Within DFT-PBE, KSbO3 (space group R-3) is found to have a formation energy of -1.56 eV per atom.
Within DFT-r2SCAN, Ru2PtNi (space group P4mm) (remark: doubtful: it includes the strain energy of another functional's geometry) is found to have a formation energy of 0.04 eV per atom.
monoclinic TiNbSiGe (space group No. 8) was studied in PET-OMat-S (machine-learned potential), where its formation energy equals -0.40 eV per atom.
An ultrathin sheet of rhombohedral SbScSeTe₂ (space group No. 160) (1-layer slab) was studied in DFT (LDA), where its formation energy equals -0.73 eV per atom.
Within rev-vdW-DF2, an ultrathin sheet of monoclinic Ge₂BiSb₃Te₈ (space group No. 8) (1-layer slab) is found to have a formation energy of -0.07 eV per atom.
Within DFT-r2SCAN, an ultrathin sheet of sodium hexabromorhenate (remark: doubtful: it includes the strain energy of another functional's geometry) is found to have a formation energy of -1.17 eV per atom.
Within MACE-MPA-0 (machine-learned potential), trigonal Ga₃PAsSb (space group No. 156) is found to have a formation energy of -0.26 eV per atom.
Within DFT (LDA), hexagonal MgY₂C₂ (space group No. 187) (remark: doubtful: it includes the strain energy of another functional's geometry) is found to have a formation energy of 0.28 eV per atom.
Within PET-MAD-S 1.6 (machine-learned potential), monoclinic MoReSe₄ (space group No. 8) (remark: doubtful: it includes the strain energy of another functional's geometry) is found to have a formation energy of -0.45 eV per atom.
triclinic As₂Sb₂SeS₂Te₃ (space group No. 2) was studied in PET-OMat-S+D3(BJ) (machine-learned potential), where its formation energy equals -0.14 eV per atom.
trigonal CrPtTe₄ (space group No. 164) was studied in DFT-PBEsol, where its formation energy equals -0.29 eV per atom.
WC (space group P63mc) was studied in DFT-r2SCAN, where its formation energy equals 0.41 eV per atom. In experiments on WC (P-6m2), the formation enthalpy is -40.1 kJ/mol (at 298 K, by combustion calorimetry).
tetragonal Sr₂HfSnO₆ (space group No. 87) was studied in DFT-PBEsol, where its formation energy equals -2.94 eV per atom.
Within DFT-PBE, tetragonal SRO (space group No. 140) (remark: doubtful: it includes the strain energy of another functional's geometry) is found to have a formation energy of -1.78 eV per atom.
Ca6As3Br2Cl (space group P31m) was studied in DFT-PBEsol, where its formation energy equals -1.59 eV per atom.
Within PET-OMat-S+D3(BJ) (machine-learned potential), trigonal In₂PSb (space group No. 156) is found to have a formation energy of -0.05 eV per atom.